| Formula | Symmetry | Case | Method | Remark | Result | observed |
|---|---|---|---|---|---|---|
| Cd3SeTe2(100) slab | I-4m2 | 4.5-Å-thick slab | DFT (PBEsol) | - | mean nearest-neighbour distance 2.654 Å; vertical distance between the film's topmost and bottommost nuclei 2.881 Å; minimum nearest-neighbour distance 2.554 Å | - |
| rutile stannic oxide(100) slab | P4_2/mnm | 11.9-Å-thick slab | DFT (r2SCAN) | - | electron affinity 6.38 eV | SnO2 (P42/mnm): electron affinity 4.8 eV |
| NaAgP4Bi2Se12 | P1 | - | HSE06+D3(BJ) | - | computed bandgap 2.48 eV | - |
| WSSe | C2/m | 2D sheet, 2 monolayers | DFT-LDA | - | ionization potential 5.32 eV | - |
| Mo4SSe4Te3 | Pm | - | rev-vdW-DF2 | - | mean atomic volume 22.0 Å³/atom | - |
| HfTiN2BrCl | Pm | - | PBE+D3(BJ) | - | mean atomic volume 18.8 Å³/atom | - |
| fcc calcium(110) slab | Fm-3m | 5.8-Å-thick slab | DFT (PBE) | - | electron work function 2.78 eV | Ca (Fm-3m): work function 2.8 eV (polycrystal) |
| TiIrSi2 | - | (100)-cut slab, roughly 8 angstroms thick, using the ordered phase's crystallographic axes, outermost iridium atoms replaced by platinum | DFT (r2SCAN) | - | electron work function 4.47 eV | - |
| VSeTe | P-3m1 | - | PBE+D3(BJ) | doubtful | density of states within about 0.2 eV of the Fermi energy 0.309 states/eV per atom; electron spin polarization in an energy window around E_F -34.68 % | - |
| PtPdSi | I-4m2 | - | WC | - | density of states within about 0.4 eV of the Fermi energy 0.412 states/eV per atom | - |
| BiInSe3 | C2/m | 2D sheet, 1L | r²SCAN+D3(BJ) | - | ionization potential 5.96 eV | - |
| C54 titanium digermanide(010) slab | Fddd | 10.7-Å-thick slab | rSCAN | - | density of states within about 0.2 eV of the Fermi energy 0.474 states/eV per atom | - |
| SiO2 (silicon dioxide) | P2_1 | - | DFT (PBEsol) | - | a-axis lattice constant 5.006 Å; lattice parameter b 8.333 Å; unit-cell parameter c 5.088 Å; volumetric mass density 2.159 g cm⁻³; mean nearest-neighbour distance 1.615 Å; lattice parameter β (conventional cell) 119.4 ° | SiO2 (amorphous, fused quartz glass): density 2.2 g/cm³ (293 K) |
| V5S4 | I4/m | - | DFT (r2SCAN) | doubtful: it includes the strain energy of another functional's geometry | formation energy per atom -1.06 eV per atom | - |
| ordered Hf0.75Ti0.25C(11-20) slab | R-3m | 4.8-Å-thick slab | SevenNet-l3i5 (machine-learned potential) | - | surface formation energy 3.28 J m⁻² | - |
| ordered Sc0.5Ga0.5N | R-3m | neutral nitrogen-on-gallium antisite defect, 28-atom cell, μ_i = μ_i(pure element) | DFT (r2SCAN) | - | energy of formation 5.62 eV | - |
| tetrataenite (NiFe) | - | (110) face, 5.2-Å-thick slab | DFT (PBEsol) | - | electron work function 4.82 eV | - |
| Fe2Ni(110) slab | Cmme | 5.8-Å-thick slab | DFT-LDA | doubtful: the cell's symmetry or starting geometry may have kept it from a lower structure | electron work function 4.72 eV | - |
| YSc2InN4 | I-4m2 | calcium-for-yttrium substitution, substituted fraction x = 1/4 | DFT (PBEsol) | - | a-axis lattice constant 4.618 Å; unit-cell parameter c 9.262 Å; mean distance between the dopant and its 6 nearest neighbours 2.370 Å; volume change per atom -0.228 % | - |
| GeSb2Te4 | R-3m | neutral Sb vacancy, 28-atom cell, from the pure elements | DFT-LDA | doubtful: it includes the strain energy of another functional's geometry | energy of formation 0.95 eV | - |
| ordered PbTe0.25Se0.75 | - | 2D sheet | rev-vdW-DF2 | - | formation energy per atom -0.38 eV per atom | - |
| Li2Sb2SeS3 | P1 | - | DFT (PBEsol) | - | volumetric mass density 4.357 g cm⁻³; mean nearest-neighbour distance 2.597 Å; a-axis lattice constant 5.423 Å; lattice parameter b 5.506 Å; unit-cell parameter c 6.720 Å; average distance between S and its 6 nearest neighbours 2.736 Å | - |
| Sb3As | R-3m | neutral As interstitial, under +1.5% of biaxial strain in the (0001) plane, 32-atom cell, As-rich | optB88-vdW | doubtful: it includes the strain energy of another functional's geometry | energy of formation 1.92 eV | - |
| WMoSi4 | C2/m | (100) surface, 12.2 Å film | DFT (PBE) | - | density of states within about 0.2 eV of the Fermi energy 0.458 states/eV per atom | - |
| CoPdSi | P-62m | arsenic-for-silicon substitution (next to 6 Co and 3 Pd), substituted fraction x = 1/9 | DFT (r2SCAN) | doubtful: it includes the strain energy of another functional's geometry | energy of substitution 1.05 eV | - |
| W6Mo(110) slab | C2/m | 4.3-Å-thick slab | revPBE | - | density of states within about 0.2 eV of the Fermi energy 0.965 states/eV per atom | - |
| MgZn5S3Te3 | Pm | gallium-for-zinc substitution (site 2 of 5), substituted fraction x = 1/10 | PBE+D3(BJ) | - | computed largest E_g near the Fermi energy 0.700 eV; computed electronic gap between occupied and empty levels 0.000 eV | - |
| ordered W0.5Mo0.5S2 | - | 2D sheet | HSEsol | doubtful: the step to a band edge, which was taken from another method's bands, may not hold here | electron affinity 5.85 eV | - |
| delafossite silver indium oxide | - | - | DFT (PBEsol) | - | mean atomic volume 14.6 Å³/atom | volume 14.63 Å³/atom (diffraction) |
| Ti3Mo3Al2C4 | P3m1 | Sn substituting for Al (next to 6 Al and 6 Mo), 12.5% Sn | DFT (PBE) | - | density of states within about 0.4 eV of the Fermi energy 0.449 states/eV per atom | - |
| CoNi2Si6 | Immm | - | r²SCAN+rVV10 | - | density of states within about 0.4 eV of the Fermi energy 0.134 states/eV per atom | - |
| cubic indium(III) nitride(110) slab | - | 7.1-Å-thick slab | DFT-LDA | - | electron affinity 4.99 eV | InN (P63mc): electron affinity 5.8 eV |